At the N12 level, ScInS2 [P6_3/mmc, hexagonal] shows a mean atomic volume of 21.5 Å3/atom.
In the lab, Lu2WO6 (P2/c) shows a volume of 11.96 Å³/atom (300 K, diffraction). According to r²SCAN, Lu2WO6 [I-42m, tetragonal] has a mean atomic volume of 13.5 Å3/atom.
At the HISS level, HfTi2Au [P4/mmm, tetragonal] shows a mean atomic volume of 18.4 Å3/atom.
At the GGA-PBEsol level, Ta3TiC4 [Pmmm, orthorhombic] shows a room-temperature resistivity of 14.7 μΩ-cm.
According to r²SCAN, Ta2V2WRu [P4mm, tetragonal] has a theoretical bandgap of 0.00 eV.
At the PET-OMat-S (machine-learned potential) level, D022 tantalum trialuminide (-1.5% biaxial strain in the (100) plane) (remark: without LO-TO splitting) shows a highest-frequency Γ mode without LO–TO splitting of 357 1/cm.
According to GGA-PBEsol, ordered Hf0.5Zr0.5O2 [Pmn2_1, orthorhombic] has a highest zone-center phonon frequency of the computed cell of 683.9 1/cm and an E_mix (ref. HfO2 and ZrO2, both Pnma) of 0.232 meV/atom.
At the r²SCAN level, LaIr2B2C [I4/mmm, tetragonal] shows a room-temperature resistivity of 16.3 μΩ-cm.
Measurements on unstrained NbS2 (3-layer polytype, R3m) find a highest zone-centre phonon of 450 cm⁻¹ (Raman spectroscopy). At the r2SCAN+D3(BJ) level, 2H-niobium disulfide (+2% uniaxial strain along [11-20]) (remark: without LO-TO splitting) shows a highest-frequency Γ mode without LO–TO splitting of 402 1/cm.
According to r²SCAN, Al5As3Bi2 [R3m] has a lowest optical-branch frequency at the BZ center (negative for an imaginary mode) of 31.50 1/cm.
As measured, LaSi2 (I41/amd) has a resistivity of 236 μΩ cm (293 K) and a resistivity of 274 μΩ cm (298 K). According to GGA-PBEsol, α-ThSi2-type lanthanum disilicide has a lowest optical-branch frequency at the BZ center (negative for an imaginary mode) of 113.0 1/cm, an e-ph resistivity at 300 K (I ∥ ab) of 20.95 μΩ-cm, a phonon-induced electrical resistivity in the c direction at 300 K of 19.55 μΩ-cm, an electron-phonon coupling constant λ of 0.544 and an electron MFP at 300 K of 6.384 nm.
According to PET-MAD-S 1.6+D3(BJ) (machine-learned potential), TiSnS4 [I-4, tetragonal] has a lowest optical-branch frequency at the BZ center (negative for an imaginary mode) of 92.09 1/cm.